Calculated properties

Within DFT (PBEsol), Bi₄P₄TeS₅ (space group P2/m) (remark: doubtful: the cell and its end members may not have kept one structure) is found to have a mixing energy relative to Bi₂P₂Te₃ and Bi₂P₂S₃ in the R3̄m structure of 36.14 meV/atom.
LiGaS2 (space group P3m1) was studied in PBE0@PBE, where its computed band gap equals 2.4 eV. When LiGaS2 (orthorhombic Pna21) is measured, the band gap is 4.15 eV (single crystal, optical absorption).
In2Ga2S3Se (space group Pm) was studied in DFT-LDA, where its computed maximum gap around the Fermi energy equals 1.516 eV and its computed electronic gap between occupied and empty levels equals 1.516 eV.
Within r2SCAN meta-GGA, the NbCo₆Ge₆ (101̄1) surface (space group P6/mmm) (3.7 Å film) is found to have a vacuum work function of 4.7 eV.
Within BLYP, the wurtzite-derived β-CuGaO₂ (100) surface (8.0 Å film) is found to have a conduction band minimum below the vacuum level of 4.7 eV.
An atomically thin sheet of Sb₂S₃ (space group C2/m) (1 layer) was studied in PET-OMat-S+D3(BJ) (machine-learned potential), where its cleavage energy Ecl equals 0.3 J m-2.
Within DFT (PBE), the (111) surface of diamond-cubic Ge (space group Fd-3m) (13.1 Å film, hydrogen-capped) is found to have a conduction band minimum below the vacuum level of 3.8 eV.
The (110) surface of Li2AgPd (space group Fm-3m) (8.4 Å film) was studied in DFT (PBE) (remark: doubtful), where its electronic density of states near the Fermi level (within about 0.2 eV) equals 0.211 states/eV per atom.
Within HSE06@PBE, the InAlN₂ (110) surface (space group I4̄2d) (8.3 Å film) is found to have a computed band gap of 2.0 eV. In the lab, Al0.5In0.5N (alloy, wurtzite, P63mc) shows an optical gap of 2.56 eV (film, sputtered on sapphire, degenerate n-type 10^20-10^21 cm-3, Burstein-Moss shifted).
Within r2SCAN meta-GGA, the Ta₂NbSi₆ (001) surface (space group C222) (19.8 Å film) is found to have a vacuum work function of 4.2 eV.
Within PBE+D3(BJ), Sn₂CGe (space group R3m) is found to have an electronic density of states near the Fermi level (within about 0.2 eV) of 0.174 states/eV per atom.
Within DFT-LDA, the Al₂AsSb (010) surface (space group Cm) (5.3 Å film) is found to have a vacuum work function of 4.2 eV.